orthorhombic IrNiGeSi in Pmn2₁; DFT-r2SCAN; density of states within about 0.2 eV of the Fermi level: 0.159 states/eV per atom
rock-salt chromium(III) nitride; DFT-PBE (remark: not the ground state); density of states within about 0.2 eV of the Fermi level: 1.154 states/eV per atom; mean Fermi velocity: 2.142 10⁵ m/s; spin polarisation near the Fermi level: 73.07 %; shear modulus (Hill average): 100.9 GPa; Young's modulus (Hill average): 259.3 GPa; elastic constant C11: 363.3 GPa [observed: Young's modulus = 400 GPa (298 K); CrN (Fm-3m): C11 = 540 GPa (film, X-ray diffraction strain analysis of a polycrystalline coating)]
tetragonal ordered CdSe₀.₂Te₀.₈ in I4/mmm; DFT (LDA); density of states within about 0.2 eV of the Fermi level: 0.440 states/eV per atom
rhombohedral GeSc₂S₂Te₂ in R3m; optB86b-vdW; density of states within about 0.2 eV of the Fermi level: 0.935 states/eV per atom
rhombohedral Hf₃Nb₂N₅ in R3̄m, pressurized to 6 GPa; WC; density of states within about 0.2 eV of the Fermi level: 0.341 states/eV per atom
trigonal TiReS₃Te in P3m1; DFT-PBE; density of states within about 0.2 eV of the Fermi level: 0.839 states/eV per atom
tetragonal NbNiAl₂ in I4̄m2, biaxially strained by +3% in the (001) plane; DFT-PBE; density of states within about 0.2 eV of the Fermi level: 0.841 states/eV per atom; energy relative to the unstrained cell: 15.35 meV/atom; mean in-plane stress, positive in tension: 5.229 GPa
Nb2WMo2 in C2/m; PW91; density of states within about 0.2 eV of the Fermi level: 0.538 states/eV per atom
cubic potassium hexachlorotantalate(IV) in Fm3̄m; TPSS; density of states within about 0.2 eV of the Fermi level: 0.805 states/eV per atom
tetragonal PbSi₉ in I4̄m2; DFT-PBEsol (remark: doubtful); density of states within about 0.2 eV of the Fermi level: 0.084 states/eV per atom
tetragonal InPbSe₂ in P4/mmm; DFT-r2SCAN; density of states within about 0.2 eV of the Fermi level: 0.298 states/eV per atom; mean Fermi velocity: 6.323 10⁵ m/s
orthorhombic Ta₃Al₅ in Pmmm; DFT-r2SCAN; density of states within about 0.2 eV of the Fermi level: 0.446 states/eV per atom
orthorhombic Ru₂CuNi in Pmmm, biaxially strained by -1.5% in the (001) plane; DFT-PBE; density of states within about 0.2 eV of the Fermi level: 1.198 states/eV per atom; mean Fermi velocity: 3.218 10⁵ m/s
SrRuO3 in P4/mbm; DFT (LDA); density of states within about 0.2 eV of the Fermi level: 0.662 states/eV per atom; largest spin moment on one atom: 0.978 μB [observed: SrRuO3 (perovskite, Pnma): ordered moment = 1.4 μB (for Ru, neutron diffraction)]
Ba2FeNbO6 in P4/mmm, -2% biaxial strain in the (110) plane; DFT-PBEsol (remark: not the ground state); density of states within about 0.2 eV of the Fermi level: 0.270 states/eV per atom; spin polarisation near the Fermi level: -36.09 %; largest spin moment on one atom: 3.166 μB; energy relative to the unstrained cell: 9.214 meV/atom; mean in-plane stress, positive in tension: -5.533 GPa
trigonal In₃NPAs in P3m1; DFT (LDA); density of states within about 0.2 eV of the Fermi level: 0.121 states/eV per atom